Computed values

crystal & symmetry & case & observed & functional & calculated electronic band gap [eV] \\
\hline
orthorhombic antiperovskite Ca3NAs & - & (001) facet, 13.3 Å thin film & - & HSE06 & 0.95 \\
CuPt-ordered InAlP2 & R3m & (11-20) surface, 4.0 Å film & Al0.5In0.5P (alloy, F-43m): smallest direct gap 2.69 eV (film, 5 K) & HSE03 & 2.56 \\
monoclinic ordered PbSe0.8Te0.2 & No. 12 & (100) facet, 6.3 Å thin film & - & optB86b-vdW & 0.50 \\
orthorhombic NiPtGeSi & No. 31 & (100) facet, 7.1 Å thin film & - & PBE & 0.00 \\
rhombohedral ordered Zn0.5Hg0.5Te & No. 160 & (11-20) facet, 11.3 Å thin film & - & PBE+D3(BJ) & 0.82 \\
monoclinic ordered In0.5Al0.5P0.75As0.25 & No. 8 & - & - & HSE06+D3(BJ) & 1.48 \\
trigonal ordered Mg0.5Zn0.5O & No. 156 & (11-20) facet, 6.5 Å thin film & Mg0.5Zn0.5O (alloy): band gap 4.5 eV (film) & PBE0@PBE & 4.76 \\
cubic Pb2TiSnO6 & No. 225 & - & - & HSEsol & 4.10 \\
BaNCSCl & P21/m & - & - & GW (G0W0@PBEsol) & 6.27 \\
WSe2 & - & sheet & - & HSE06+D3(BJ)-ATM & 2.19 \\
Sn2STe & R-3m & (11-20) surface, 4.3 Å film & - & PBEsol & 1.10 \\
CuPt-ordered Ga2PAs & R3m & (11-20) surface, 8.0 Å film & bulk GaP0.5As0.5 (alloy, F-43m): band gap 2.05 eV & HSE06@PBE & 1.81 \\
LiCa2Mg2B3N6 & Fmmm & - & - & LDA & 1.93 \\
CoCdAs & P4/nmm & (100) surface, 6.0 Å film & - & PBEsol & 0.00 \\
rock-salt SnSe & Fm-3m & (110) surface, 4.2 Å film & bulk SnSe (orthorhombic (GeS-type, Pnma)): band gap 0.89 eV (single crystal, 300 K, optical absorption) & HSE06 & 1.77 \\
half-Heusler HfNiSn & No. 216 & (110) facet, 6.5 Å thin film & HfNiSn (F-43m): band gap 0.49 eV (roughly, above 200 K, from the activation of conduction, on a single crystal) & r2SCAN & 0.00 \\